{"formula": "KZnP", "sg": "P63/mmc, hexagonal", "xc": "r2SCAN", "theoretical smallest direct gap [eV]": 1.346}
{"formula": "(001)-oriented scheelite-type ScVO4 surface", "sg": "I41/a, tetragonal", "case": "slab thickness = 10.6 Å", "xc": "LDA", "theoretical smallest direct gap [eV]": 2.485, "experimental value": "bulk ScVO4 (I41/amd): optical gap 3.49 eV (77 K, lowest band of the luminescence excitation spectrum)"}
{"formula": "(11-20)-oriented BaPdP surface", "sg": "P63/mmc, hexagonal", "case": "slab thickness = 8.3 Å", "xc": "HISS+SOC", "remark": "doubtful", "theoretical smallest direct gap [eV]": 0.364}
{"formula": "ordered ZrSe1.5Te0.5", "sg": "Cc, monoclinic", "case": "free-standing 2D crystal, 2 ML", "xc": "HISS+SOC", "theoretical smallest direct gap [eV]": 0.712}
{"formula": "(010)-oriented Bi3PS3 surface", "sg": "P21/m, monoclinic", "case": "slab thickness = 4.1 Å", "xc": "HSE06", "theoretical smallest direct gap [eV]": 1.646}
{"formula": "(11-20)-oriented K2Pb2AsSb surface", "sg": "P3m1, trigonal", "case": "slab thickness = 8.8 Å", "xc": "HSE06", "theoretical smallest direct gap [eV]": 0.877}
{"formula": "(001)-oriented pseudobrookite-type Sc2TiO5 surface", "case": "slab thickness = 5.0 Å", "xc": "HSE03", "theoretical smallest direct gap [eV]": 4.658}
{"formula": "(11-20)-oriented YScCTe surface", "sg": "P63mc, hexagonal", "case": "slab thickness = 5.5 Å", "xc": "HSE06", "theoretical smallest direct gap [eV]": 1.053}
{"formula": "Ti3Te", "case": "(111) film, about 7 Å thick, with Hf for the outermost Ti", "xc": "HSEsol+SOC", "remark": "doubtful", "theoretical smallest direct gap [eV]": 0.272}
{"formula": "PdSeI2", "sg": "P-1", "case": "(010) surface, 12.8 Å film", "xc": "HSE06", "theoretical smallest direct gap [eV]": 0.867}
{"formula": "(010)-oriented Bi3AsS3 surface", "sg": "P21/m, monoclinic", "case": "slab thickness = 6.2 Å", "xc": "HISS", "theoretical smallest direct gap [eV]": 0.509}
{"formula": "(11-20)-oriented Ba2AuP surface", "sg": "R3m, rhombohedral", "case": "slab thickness = 6.8 Å", "xc": "HSE06", "theoretical smallest direct gap [eV]": 1.243}
{"formula": "ordered In0.875Ga0.125Se", "sg": "R3m, rhombohedral", "case": "free-standing 2D crystal, 1L", "xc": "r2SCAN+D3(BJ)", "theoretical smallest direct gap [eV]": 2.090}
{"formula": "CuAsSe2", "sg": "Pnma, orthorhombic", "case": "free-standing 2D crystal, 2 ML", "xc": "HSE06+D3(BJ)", "theoretical smallest direct gap [eV]": 0.755}
{"formula": "WMoS4", "sg": "Cmm2", "case": "sheet, 3 layers", "xc": "HSEsol", "theoretical smallest direct gap [eV]": 2.170, "experimental value": "bulk WMoS4 (alloy, P63/mmc): smallest direct gap 1.85 eV (photoluminescence)"}
{"formula": "ordered Rb0.8K0.2F", "sg": "I4/mmm, tetragonal", "xc": "HSE06", "theoretical smallest direct gap [eV]": 7.637}
{"formula": "(11-20)-oriented SrSnTeO6 surface", "sg": "P312, trigonal", "case": "slab thickness = 8.0 Å", "xc": "HSE06", "theoretical smallest direct gap [eV]": 3.426}
{"formula": "(001)-oriented ordered Hf0.5Ti0.5S2 surface", "sg": "P21, monoclinic", "case": "slab thickness = 12.2 Å", "xc": "PBEsol", "theoretical smallest direct gap [eV]": 0.627}
{"formula": "(010)-oriented BeCd2SeTe2 surface", "sg": "Imm2, orthorhombic", "case": "slab thickness = 6.4 Å", "xc": "HSEsol", "theoretical smallest direct gap [eV]": 1.883}
{"formula": "KNa2VSe4", "sg": "I-42m", "case": "(100) surface, 11.2 Å film", "xc": "HSE06", "theoretical smallest direct gap [eV]": 1.938}
{"formula": "Sr2ZnPAs", "case": "(100) film, about 14 Å thick (on the ordered crystal's own axes), with N for the outermost P", "xc": "HSE12+SOC", "theoretical smallest direct gap [eV]": 1.285}
{"formula": "GeI2", "sg": "P-3m1, trigonal", "case": "free-standing 2D crystal, 4 ML", "xc": "LDA", "theoretical smallest direct gap [eV]": 1.883}
{"formula": "In5GaAs2Sb4", "sg": "C2", "case": "(100) surface, 13.4 Å film", "xc": "HSE06", "theoretical smallest direct gap [eV]": 0.728}
{"formula": "CdSnSb2", "case": "(110) surface slab, about 14 Å thick, with bismuth in place of the outermost antimony", "xc": "HSEsol", "theoretical smallest direct gap [eV]": 0.896}
{"formula": "Cd3Hg2S2Te3", "sg": "Cm", "xc": "HSE03", "theoretical smallest direct gap [eV]": 0.428}
{"formula": "HgPtCl6", "sg": "C2/m, monoclinic", "case": "free-standing 2D crystal, 3 ML", "xc": "HSE06+D3", "theoretical smallest direct gap [eV]": 2.534}
{"formula": "Cu2ZrS3", "sg": "P21/m", "case": "sheet, 3 layers", "xc": "HSE06+D3", "theoretical smallest direct gap [eV]": 1.557}
{"formula": "K2TlPO4", "sg": "Imm2", "case": "(100) surface, 5.7 Å film", "xc": "HSE06", "theoretical smallest direct gap [eV]": 3.944}
{"formula": "NaAuSe2", "sg": "P21/c, monoclinic", "xc": "rMS-RPBEl", "theoretical smallest direct gap [eV]": 1.249}
{"formula": "Hf2SSe3", "sg": "Pmn21", "case": "sheet, 2 layers", "xc": "optB88-vdW", "theoretical smallest direct gap [eV]": 0.693, "experimental value": "bulk Hf2SSe3 (alloy, P-3m1): band gap 1.35 eV (300 K, optical absorption edge)"}
{"formula": "ordered Ba0.5Ca0.5Te2", "sg": "P4/nbm, tetragonal", "xc": "r2SCAN", "theoretical smallest direct gap [eV]": 1.276}
{"formula": "Zr2TiS6", "sg": "C2/m, monoclinic", "xc": "HSE06+D3", "theoretical smallest direct gap [eV]": 1.489}